DFT results

DFT-r2SCAN predicts that Sc4IrZn2Ga [R-3m] has an ε″ (interband, 0.5 eV) of 59, an ε″ (interband, 0.75 eV) of 37, an ε″ (interband, 1 eV) of 28, an ε″ (interband, 1.25 eV) of 22, an ε″ (interband, 1.5 eV) of 20 and an ε″ (interband, 2 eV) of 17.

DFT-r2SCAN gives Cs2AgF6 [I4/mmm] a magnetization M of 0.00 μB/atom.

DFT-r2SCAN predicts that V2Mo6Cr [P-3m1] has a resistivity–mean free path product along the worst axis of 8.86 ×10⁻¹⁶ Ω m².

DFT-r2SCAN gives Na4NpO5 [I4/m] a shear modulus μ of 39.7 GPa, a Young's modulus E of 96.5 GPa, a Poisson's coefficient ν of 0.22, a theoretical density of 5.28 g/cm^3, an inverse volume compressibility of 51.3 GPa and a universal anisotropy index (5G_V/GR + KV/KR − 6) of 1.1.

DFT-r2SCAN gives orthorhombic CsMgH3 a calculated Eg^dir of 3.59 eV.

r²SCAN+U predicts that GeWO4 [C2/c] has an O 2p orbital occupancy per atom of 4.8 and an oxygen 2p band centre (filled states only, valence band top at zero) of -4.14 eV.

r²SCAN+U shifted to the HSE06 gap gives YInMo2O8 [P-3m1] an absorption threshold for vertical transitions at α = 1 μm⁻¹ of 4.03 eV, a calculated offset of the absorption onset above the band gap of 0.02 eV, an absorption threshold for vertical transitions at α = 10 μm⁻¹ of 4.39 eV, an optical absorption coefficient for vertical transitions at a wavelength of 589 nm of 0.00 per μm and an ideal solar cell efficiency η (thickness L = 0.5 μm, direct absorption) of 0.0 %.

DFT-r2SCAN predicts that Cr2RhTe4 [Fdd2] has a chromium electric field gradient (Vzz) of -1.15 ×10²¹ V/m², a quadrupole asymmetry parameter for chromium of 0.87, a size of the Cr NMR quadrupolar coupling CQ of 4.18 MHz, a max. NQR freq. (Cr) of 2.34 MHz, a rhodium electric field gradient (Vzz) of 1.31 ×10²¹ V/m² and a quadrupole asymmetry parameter for rhodium of 0.21.

In experiments on Lu2Ir2O7 (Fd-3m), the ordered moment is 0.45 μB (pyrochlore, for Ir, neutron powder diffraction). DFT-HSE06 predicts that Lu2Ir2O7 [Fd-3m] has a magnitude of the largest Ir magnetic moment within atomic spheres of 0.51 μ_B.

DFT-HSE06 gives Rb2Cd5As4 [Cmcm] a calculated bandgap energy of 0.40 eV.

DFT-r2SCAN gives CsKNi(CN)4 [C2/c] a Cs 5p orbital occupancy per atom of 6.0, a cesium 5p band centre (filled states only, valence band top at zero) of -6.95 eV, a K 3p orbital occupancy per atom of 6.0, a potassium 3p band centre (filled states only, valence band top at zero) of -12.17 eV, a Ni 3d orbital occupancy per atom of 8.6 and a nickel 3d band centre (filled states only, valence band top at zero) of -1.30 eV.

DFT-r2SCAN gives ZnGa8Al6 [P-3] an Al 3p orbital occupancy per atom of 2.0 and a centre of gravity of the occupied Al 3p states with respect to the Fermi energy of -4.28 eV.

DFT-r2SCAN gives V5Ru6Ge [P2/m] a Drude plasma frequency of 1.70 eV, a Fermi-surface rms average of vF of 1.74 ×10⁵ m/s, a λ × ρ0 of 32.9 ×10⁻¹⁶ Ω m², a lowest plasma frequency ωp of 1.32 eV, a max. plasma freq. of 2.19 eV and a resistivity × MFP along the best axis of 22.5 ×10⁻¹⁶ Ω m².

DFT-r2SCAN gives ZnPdO3 [R-3] a closest Zn–O contact distance of 1.98 Å and a closest Pd–O contact distance of 2.00 Å.

r²SCAN+rVV10 predicts that Ba2MnTe3 [Pnma] has a Te 5p orbital occupancy per atom of 5.3 and a tellurium 5p band centre (filled states only, valence band top at zero) of -1.68 eV.

r²SCAN+U shifted to the HSE06 gap gives SrCoNpO5 [C2/c] a static refractive index n(0) of 2.08, an optical dielectric constant of 4.34, a RI at 589 nm of 2.17, a static electronic birefringence of 0.109, an optical birefringence at 589 nm of 0.122 and an absorption threshold for vertical transitions at α = 1 μm⁻¹ of 3.29 eV.